Calculated properties

HgCN2 (space group I-42d) / DFT (r2SCAN) / lowest optical phonon at the zone centre (negative if imaginary): 22.66 cm⁻¹
GaSb (space group Fm-3m) / HISS / density of states within about 0.2 eV of the Fermi level: 0.496 states/eV per atom / mean Fermi velocity: 12.76 10⁵ m/s
Ag2SnGeTe4 (space group Fmm2) / DFT (PBEsol) / lowest optical phonon at the zone centre (negative if imaginary): 25.51 cm⁻¹
Ni$_{3}$Cu$_{2}$Pt (space group C2/m, monoclinic) / EAM (force field) / transverse speed of sound in a polycrystal: 2.436 km/s / elastic Debye temperature: 361.3 K
InGaPBi (space group Cc, monoclinic) / DFT (r2SCAN) / formation energy: -0.20 eV/atom
LuCuO$_{2}$ (space group R$\bar{3}$m, rhombohedral) / DFT (PBEsol) / shear modulus (Hill average): 36.99 GPa / Young's modulus (Hill average): 101.6 GPa / elastic constant C11: 195.3 GPa / elastic constant C12: 67.24 GPa / elastic constant C13: 102.4 GPa
MnAuNi (space group I4mm, tetragonal) / DFT (r2SCAN) (remark: not the ground state) / volume: 14.1 Å³/atom
ordered Ga$_{0.4}$Al$_{0.6}$N (space group I4/mmm, tetragonal), P = 2 GPa / DFT (r2SCAN) / calculated smallest direct gap: 3.570 eV; vs experimental value: Ga0.4Al0.6N (alloy, P63mc): band gap 5.0 eV (film, 10 K, band-edge photoluminescence peak)